Task: estimate the WC result for Sc₃CoAg₂ (P4/mmm).
Answer: electronic DOS in a window of about ±0.2 eV centered on the Fermi energy 0.807 states/eV per atom, spin polarization near EF 1.44 % and largest local spin magnetic moment μ_spin 0.705 Bohr magnetons

Q: What does HISS give for CsCl-type CoGa (+3.6% uniaxial strain along [001], other dimensions held)?
A: The electronic DOS in a window of about ±0.2 eV centered on the Fermi energy is 0.304 states/eV per atom and the Fermi velocity averaged over the Fermi surface is 3.151 10⁵ m/s.

Task: estimate the DFT-PBEsol result for Eu2BiSb2 (Immm) (-1% uniaxial strain along [010]).
Answer: electronic DOS in a window of about ±0.2 eV centered on the Fermi energy 1.942 states/eV per atom, spin polarization near EF 81.71 %, largest local spin magnetic moment μ_spin 6.526 Bohr magnetons, E_strained − E_unstrained 0.614 meV per atom and σ_uniaxial (tensile > 0) -0.631 GPa

Q: What does DFT-HSE06 give for MnCuSn (I4mm) (at 8 GPa)?
A: The electronic DOS in a window of about ±0.2 eV centered on the Fermi energy is 0.355 states/eV per atom, the spin polarization near EF is -45.30 % and the largest local spin magnetic moment μ_spin is 3.920 Bohr magnetons.

Task: estimate the TASK result for Fe3Sn2 (R-3m) (+3% uniaxial strain along [0001]).
Answer: electronic DOS in a window of about ±0.2 eV centered on the Fermi energy 0.522 states/eV per atom, spin polarization near EF -38.98 % and largest local spin magnetic moment μ_spin 2.680 Bohr magnetons
Experiment gives unstrained Fe3Sn2 (R-3m) an ordered moment of 2.1 μB (single crystal, for Fe, 5 K, saturation magnetization per Fe).

Task: estimate the DFT-r2SCAN result for CoPt₇ (I4/mmm).
Answer: electronic DOS in a window of about ±0.2 eV centered on the Fermi energy 1.115 states/eV per atom, spin polarization near EF -17.39 % and largest local spin magnetic moment μ_spin 2.295 Bohr magnetons

Q: What does DFT-PBEsol give for RuNi₂Cu₃ (Pm) (-1% biaxial strain in the (010) plane)?
A: The electronic DOS in a window of about ±0.2 eV centered on the Fermi energy is 1.015 states/eV per atom, the E_strained − E_unstrained is 2.801 meV per atom and the ⟨σ∥⟩ (tension positive) is -4.086 GPa.

Q: What does DFT-HSE06 give for alpha-Ti (P63/mmc) (+4.5% shear strain between [0001] and [11-20]) (remark: doubtful: the average over energy may be far from the value at the Fermi level itself, and can even change the other way)?
A: The electronic DOS in a window of about ±0.2 eV centered on the Fermi energy is 0.544 states/eV per atom.

Q: What does TM give for Hf₂TiTe₆ (C2/m)?
A: The electronic DOS in a window of about ±0.2 eV centered on the Fermi energy is 0.330 states/eV per atom.

Task: estimate the WC result for HfFe₄Pt (F4̄3m) (spins tetrahedral).
Answer: electronic DOS in a window of about ±0.2 eV centered on the Fermi energy 1.531 states/eV per atom, largest local spin magnetic moment μ_spin 1.694 Bohr magnetons and energy difference E − E(ferromagnetic start) 204.8 meV per Fe atom

Q: What does DFT-r2SCAN give for NiCo₂Ge₂ (P4/mbm) (at 10 GPa)?
A: The electronic DOS in a window of about ±0.2 eV centered on the Fermi energy is 0.632 states/eV per atom.

Q: What does DFT-PBEsol give for MoAlO₂ (R3̄m) (at 12 GPa)?
A: The electronic DOS in a window of about ±0.2 eV centered on the Fermi energy is 0.233 states/eV per atom and the Fermi velocity averaged over the Fermi surface is 7.019 10⁵ m/s.